CaMn2O5 (space group Pmmn), +3% uniaxial strain along [001], other dimensions held
functional: r²SCAN
magnetization M: 0.00 Bohr magnetons per atom

CsCrS2O8 (space group P-3)
functional: PBEsol+U
magnetization M: 0.25 Bohr magnetons per atom
experimental value: saturation moment per atom 0.25 μB (powder, 1.8 K, magnetisation against field)

Ti<sub>3</sub>Se<sub>4</sub> (space group C2/m), shear strain of +1.2% between the [010] and [001] directions
functional: GGA-PBEsol
remark: doubtful
magnetization M: 0.03 Bohr magnetons per atom

FeRhCo<sub>2</sub> (space group P4/mmm)
functional: HSE06
magnetization M: 2.06 Bohr magnetons per atom

CoAg (space group P2<sub>1</sub>/m)
functional: optB88-vdW
magnetization M: 0.82 Bohr magnetons per atom

CoPd<sub>7</sub>Si<sub>2</sub> (space group I4/mmm)
functional: r²SCAN
magnetization M: 0.26 Bohr magnetons per atom

Fe2Mn3Pt (space group P-3m1), -3.6% biaxial strain in the (0001) plane
functional: revTPSS
magnetization M: 1.83 Bohr magnetons per atom

Ba<sub>3</sub>V<sub>2</sub>O<sub>7</sub> (space group I4/mmm)
functional: GGA-PBEsol
magnetization M: 0.04 Bohr magnetons per atom

MgCoIrSn (space group F-43m), -1.5% biaxial strain in the (110) plane
functional: revTPSS
magnetization M: 0.12 Bohr magnetons per atom

RuCo<sub>4</sub>Ni<sub>3</sub> (space group Pmmm)
functional: mBEEF
magnetization M: 1.34 Bohr magnetons per atom

HfMnIrRh (space group F-43m)
functional: SOGGA11
magnetization M: 1.20 Bohr magnetons per atom

L12 FePd<sub>3</sub>
functional: r²SCAN
magnetization M: 1.11 Bohr magnetons per atom
experimental value: saturation moment per atom 1.1 μB (magnetic induction)